{"compound": "A15 Ti3Ir", "space_group": "Pm-3n", "method": "BEEF-vdW", "formation energy [eV/atom]": -0.6}
{"compound": "olivine cadmium orthogermanate", "method": "LAK", "formation energy [eV/atom]": -1.7}
{"compound": "beta-sodium disulfide", "method": "HSE", "formation energy [eV/atom]": -0.9, "measured": "formation enthalpy -398 kJ/mol (powder, 298.15 K, experimental value quoted from the National Bureau of Standards tables)"}
{"compound": "zinc-blende cadmium telluride", "space_group": "F4̄3m, cubic", "method": "r²SCAN", "formation energy [eV/atom]": -0.6, "measured": "formation enthalpy -24 kcal/mol (300 K)"}